Computed values

Within AMSET without the carriers' screening of phonons (r2SCAN's bands fitted to HSE06's, with spin-orbit coupling), orthorhombic K2TiO3 (potassium metatitanate) [Cmcm, orthorhombic] is found to have a mobility of holes at 300 K by AMSET of 3 cm²/(V s), a peak power factor with holes at 300 K by AMSET of 1.4 μW/(cm K²), a Seebeck coefficient with 10¹⁹ holes per cm³ at 300 K by AMSET of 412 μV/K, a peak figure of merit with holes at 300 K for an assumed lattice of 0.04, a mobility of holes at 300 K by AMSET along the second-best axis of 2 cm²/(V s) and a rate at which polar phonons scatter holes in the pure crystal at 300 K of 302.3 per ps.
Within strained cells' levels (r2SCAN, without spin-orbit coupling), tetragonal CsBe4P3 [P4/mmm, tetragonal] is found to have an electrons' deformation potential of 3.5 eV.
Within Boltzmann equation in r2SCAN, wolframite-type scandium niobate is found to have a share of the lattice thermal conductivity that is tunnelling between modes in r2SCAN at 300 K of 6.06 %, a ratio of the best direction's lattice thermal conductivity to the worst's at 300 K by the Boltzmann equation in r2SCAN of 1.83, a lattice thermal conductivity in its worst direction at 300 K by the Boltzmann equation in r2SCAN of 5.69 W/(m K), a mean width of the phonons, as a share of their frequency, in r2SCAN at 300 K of 1.9 % and a mean lattice thermal conductivity at 300 K by the Boltzmann equation in r2SCAN of 8.31 W/(m K).
The (013) surface of SmMg2Ga4 [Immm] was studied in r2SCAN, where its surface energy equals 0.9 J/m2.
Within r2SCAN, tetragonal Mg2CdN2 [I4/mmm, tetragonal] is found to have a density of 4.87 g/cm³, an energy above competing phases of 203 meV/atom and a cohesive energy of 3.23 eV/atom.
Within r2SCAN, orthorhombic Y2FeSbO7 [Imma, orthorhombic] is found to have a formation energy of -2.7 eV/atom.
hexagonal Ti3SiN2 [P63/mmc, hexagonal] was studied in r2SCAN, where its lowest optical vibration at Γ equals 93 cm⁻¹ and its highest vibration at Γ, without the longitudinal shift equals 593 cm⁻¹.
orthorhombic BaZnGeSe4 [Ama2, orthorhombic] was studied in HSE06, where its computed band gap equals 2.5 eV. In experiments on it, the band gap is 2.46 eV (powder).
Within HSE06, LaAs2 [P21/c] is found to have a volume of 25 Å³/atom. In the lab, LaAs2 (Cc) shows a volume of 24.90 Å³/atom (295 K, diffraction).
chalcopyrite ZnSnP2 [I-42d] (temperature: 300, bands: hse06, doping: 20) was studied in r2SCAN's bands fitted to HSE06's (with spin-orbit coupling), where its band gap of the bands used, in HSE06 with spin-orbit coupling, negative for an overlap equals 1.71 eV.
Within r2SCAN, the (100) triclinic Li4Sn3V5O16 surface [P1, triclinic] is found to have a surface energy of 0.8 J/m2.
The (110) surface of Sc2RhAl [Fm-3m] was studied in r2SCAN, where its surface energy equals 1.3 J/m2.
TaRu3 [P-6m2] was studied in r2SCAN, where its formation energy equals 0.0 eV/atom.
Within HSE06, GeIBr [P3m1] is found to have a density-of-states mass of the holes in HSE06 of 2.52 mₑ, a complexity factor of the holes in HSE06 of 3.1, a hole mass in HSE06, in the lightest direction of 1.07 mₑ, a hole mass in HSE06, in the heaviest direction of 1.24 mₑ, a least vertical distance from the holes' band to the next, near its edge, in HSE06 of 0.69 eV and an assured complexity factor of the holes in HSE06 of 3.1.
orthorhombic Y2Al [Pnma, orthorhombic] was studied in phonons alone in r2SCAN, at 300 K, where its mean free path of electrons at 300 K in r2SCAN, with any correction for spin-orbit coupling equals 2.5 nm and its phonon-limited resistivity at 300 K in r2SCAN, with any correction for spin-orbit coupling equals 107.33 μΩ cm.
rhombohedral GeCl [R-3m, rhombohedral] (temperature: 300, mass of: Cl, mass: 1.0) was studied in Boltzmann equation in r2SCAN+D4, with Cl's mass set to 1, where its mean lattice thermal conductivity at 300 K by the Boltzmann equation in r2SCAN, with one element's mass changed equals 5.02 W/(m K), its lattice thermal conductivity in its best direction at 300 K by the Boltzmann equation in r2SCAN, with one element's mass changed equals 6.85 W/(m K), its mean lattice thermal conductivity with one isotope of each element at 300 K by the Boltzmann equation in r2SCAN, with one element's mass changed equals 5.14 W/(m K), its mean width of the phonons, as a share of their frequency, at 300 K by the Boltzmann equation in r2SCAN, with one element's mass changed equals 7.30 %, its share of the lattice thermal conductivity that is tunnelling between modes at 300 K by the Boltzmann equation in r2SCAN, with one element's mass changed equals 6.00 % and its share of the heat-carrying phonons' scattering that is by four-phonon collisions at 300 K by the Boltzmann equation in r2SCAN, with one element's mass changed equals 30.0 %.